First-principles data

Rb2AgSbBr6 (Fm-3m); LAK; directional harmonic mean hole mass ⟨1/m$_{h}$*⟩⁻¹: 0.347 m₀
Mn$_{2}$CuCoGe$_{2}$ (P-6m2, hexagonal); MACE-MPA-0 (machine-learned potential); elastic modulus C$_{44}$: 40.33 GPa; ν$_{VRH}$: 0.302; polycrystalline longitudinal sound velocity: 4.910 km s⁻¹; shear sound speed (polycrystalline): 2.615 km s⁻¹; Debye temperature Θ$_{D}$ from the average sound velocity: 368.0 K
PbGe$_{9}$ (Imm2, orthorhombic); SevenNet-l3i5 (machine-learned potential); E$_{f}$: 0.1 eV/atom
HfZrSe$_{4}$ (Cmmm, orthorhombic); GGA-PBEsol; average volume per atom: 26 A^3/atom
AuSn3 (P4/mmm); GGA-PBE; E$_{f}$: 0.2 eV/atom
BaPbSn2O6 (P4/mmm); GGA-PBEsol; Debye temperature Θ$_{D}$ from the average sound velocity: 457.8 K
MgZn$_{3}$Sb$_{2}$S (P4/mmm, tetragonal); GGA-PBE; calculated E$_{gap}$: 0.0 eV
GaAlAsSb (P3m1, trigonal), at 0.5 GPa; GGA-PBEsol (remark: without LO-TO splitting); highest optical phonon frequency at Γ: 327 cm^-1
fcc cobalt; r²SCAN; near-Fermi-level density of states (DOS, window half-width ≈ 0.2 eV): 0.701 states/eV per atom; average Fermi velocity: 5.219 10⁵ m/s; spin polarization around the Fermi energy: -64.98 %; largest local magnetic moment (spin contribution): 1.917 μB [measured: Co (cubic close-packed (fcc), nanocrystalline, Fm-3m): ordered moment = 1.8 μB (film, 21.6 nm, for Co, 300 K, SQUID magnetometry)]
SrTl (Pm-3m), -1.2% biaxial strain in the (001) plane; r²SCAN; average volume per atom: 33 A^3/atom [measured: unstrained SrTl (Pm-3m): volume = 32.92 Å³/atom (diffraction)]
BaCdAsF (P4/nmm, tetragonal); optB88-vdW; average volume per atom: 24 A^3/atom
Ni$_{3}$Zn$_{3}$Sn$_{2}$ (Pmm2, orthorhombic), -1% uniaxial strain along [001]; MACE-MPA-0 (machine-learned potential); average volume per atom: 15 A^3/atom
MgPbSSe (R3m); revPBE (remark: doubtful: it includes the strain energy of another functional's geometry); E$_{f}$: -0.9 eV/atom
Mn$_{2}$FeNi (P4/mmm, tetragonal), -0.75% biaxial strain in the (100) plane; GGA-PBE; near-Fermi-level density of states (DOS, window half-width ≈ 0.2 eV): 0.955 states/eV per atom; average Fermi velocity: 2.399 10⁵ m/s; spin polarization around the Fermi energy: 26.42 %; largest local magnetic moment (spin contribution): 2.739 μB
WAu (Pm-3m, cubic); WC; near-Fermi-level density of states (DOS, window half-width ≈ 0.2 eV): 1.268 states/eV per atom; average Fermi velocity: 3.750 10⁵ m/s
barium calcium tantalate (Ba$_{3}$CaTa$_{2}$O$_{9}$) (P6$_{3}$/mmc, hexagonal); GGA-PBEsol; E$_{f}$: -3.1 eV/atom